* AgLi$_{3}$H$_{8}$N$_{4}$ (I$\bar{4}$, tetragonal), on the lattice of NaLi3H8N4: DFT (LDA) calculated minimum direct energy gap 1.893 eV
* Li$_{2}$HOCl (Pnma, orthorhombic), +1.2% biaxial strain in the (001) plane: r2SCAN+D3(BJ) calculated minimum direct energy gap 5.829 eV
* BiSbO4 (P-1), at 5 GPa: DFT (PBEsol) calculated minimum direct energy gap 2.198 eV
* GaAl$_{3}$O$_{6}$ (R$\bar{3}$, rhombohedral): GW (G₀W₀@PBE) calculated minimum direct energy gap 7.574 eV [expt.: GaAl3O6 (alloy, R-3c): band gap = 7.88 eV (film, XPS energy-loss onset)]
* SiCO4 (Cmmm), at 3 GPa: HSE06@PBE calculated minimum direct energy gap 4.317 eV
* wurtzite InP (P63mc), +1.6% uniaxial strain along [1-100]: GW (G₀W₀@PBEsol) calculated minimum direct energy gap 1.119 eV [expt.: InP (P63mc): band gap = 1.42 eV (nanostructure, 300 K, photoluminescence)]
* Sr2AlTaO6 (C2/m), -1.5% uniaxial strain along [010]: DFT (PBE) calculated minimum direct energy gap 3.706 eV
* B4 zinc(II) oxide: revPBE calculated minimum direct energy gap 1.055 eV [expt.: band gap = 3.37 eV (300 K)]